r²SCAN+rVV10 run on C12H28NiP2Se4 [P21/c], at 3 GPa finished: volume = 8.9 Å³/atom [measured: C12H28NiP2Se4 (P21/c) at ambient pressure: volume = 10.85 Å³/atom (100 K, diffraction)]
PET-MAD-S 1.6 (machine-learned potential) run on tetragonal AlAuS2 [P4_2/m, tetragonal] finished: volume = 26.3 Å³/atom
HSE06 run on trigonal Ru3Ti3C4 [P3m1, trigonal] finished: volume = 12.2 Å³/atom
PET-OMAD-S (machine-learned potential) run on La2Ni4Sb2CN [C2/m], -0.75% uniaxial strain along [010] finished: volume = 16.2 Å³/atom
mBEEF run on trigonal Cu2Ni [P-3m1, trigonal] finished: volume = 11.0 Å³/atom
PBEsol run on tetragonal In4YLa3 [P4/mmm, tetragonal] finished: volume = 28.5 Å³/atom
r²SCAN+D3(BJ) run on monoclinic C2H4Sb4 [Cc, monoclinic], external pressure of 1.5 GPa finished: volume = 16.7 Å³/atom
r²SCAN run on NiAs-type MgTe [P63/mmc], -0.5% uniaxial strain along [1-100] finished: volume = 26.2 Å³/atom [measured: unstrained MgTe (P63mc): volume = 33.00 Å³/atom (diffraction)]
LDA run on cubic YNaRbCsCl6 [F-43m, cubic] finished: volume = 27.8 Å³/atom
PET-MAD-S 1.6 (machine-learned potential) run on CdAl2O4 [P21/m], -2% biaxial strain in the (001) plane finished: volume = 10.0 Å³/atom
rev-vdW-DF2 run on trigonal AlAsSiS [P3m1, trigonal], (0001) plane strained biaxially by +1% finished: volume = 22.9 Å³/atom
PET-OMat-S (machine-learned potential) run on MnFe [P4/mmm] finished: volume = 11.1 Å³/atom
r²SCAN+rVV10 run on trigonal NiSn2F6 [P-3, trigonal], antiferromagnetic order between adjacent (10-10) planes finished: volume = 13.8 Å³/atom
HSE06 run on NbPt2Co [P4/mmm] finished: volume = 14.2 Å³/atom
PET-OMat-S (machine-learned potential) run on monoclinic Zn4Cd2Mg6Te3S9 [Pm, monoclinic] finished: volume = 25.1 Å³/atom
PBE0 run on tetragonal Mg4RbSb3 [P4/mmm, tetragonal], -0.5% [001] uniaxial strain finished: volume = 31.2 Å³/atom
r²SCAN run on triclinic Al2Li2SeS3 [P1, triclinic] finished: volume = 20.5 Å³/atom
HSE06+D3 run on monoclinic O2BrF [Cc, monoclinic] (remark: doubtful: two programs disagree under rev-vdW-DF2) finished: volume = 17.3 Å³/atom
PBEsol run on monoclinic WMoV9 [Cm, monoclinic], external pressure of 1.5 GPa finished: volume = 13.3 Å³/atom
MACE-MPA-0 (machine-learned potential) run on orthorhombic LaTeO [Cmce, orthorhombic] finished: volume = 23.3 Å³/atom
rev-vdW-DF2 run on tetragonal NiPt2Ta [I4/mmm, tetragonal] finished: volume = 14.6 Å³/atom
rev-vdW-DF2 run on hexagonal InS [P6_3/mmc, hexagonal], external pressure of 2 GPa finished: volume = 25.3 Å³/atom [measured: InS (Pnnm) at ambient pressure: volume = 23.29 Å³/atom (diffraction)]
MACE-MPA-0 (machine-learned potential) run on GaNbO4 [C2/m], +4.5% biaxial strain in the (001) plane finished: volume = 13.8 Å³/atom [measured: unstrained GaNbO4 (C2): volume = 12.59 Å³/atom (diffraction)]
r²SCAN run on monoclinic GaAlZn8 [C2/m, monoclinic], (001) plane strained biaxially by -1% finished: volume = 14.7 Å³/atom
SevenNet-0 (machine-learned potential) run on CsH3Cd2S2O10 [C2/m] (remark: doubtful: it relaxed to a cell whose proportions differ from the given one's by over 8%) finished: volume = 14.8 Å³/atom
PET-OMat-S (machine-learned potential) run on tetragonal AlRh2Ti [P4/mmm, tetragonal] finished: volume = 14.4 Å³/atom
PET-OMat-S (machine-learned potential) run on monoclinic Sn3InPd2Ca2 [Cm, monoclinic] finished: volume = 23.6 Å³/atom
EAM (force field) run on TiCo5 [F-43m], +1.5% biaxial strain in the (001) plane finished: volume = 12.6 Å³/atom
PET-OMat-S (machine-learned potential) run on orthorhombic Ti4Zr3HfGe4 [Amm2, orthorhombic], (010) plane strained biaxially by -3.6% finished: volume = 17.1 Å³/atom
PBEsol run on orthorhombic Ni4VTa [Pmmn, orthorhombic] finished: volume = 12.0 Å³/atom
SevenNet-0 (machine-learned potential) run on tetragonal CuPt12Re3 [P4/mmm, tetragonal] finished: volume = 15.2 Å³/atom
PBEsol run on Co3RuAl4 [Im-3m] finished: volume = 11.8 Å³/atom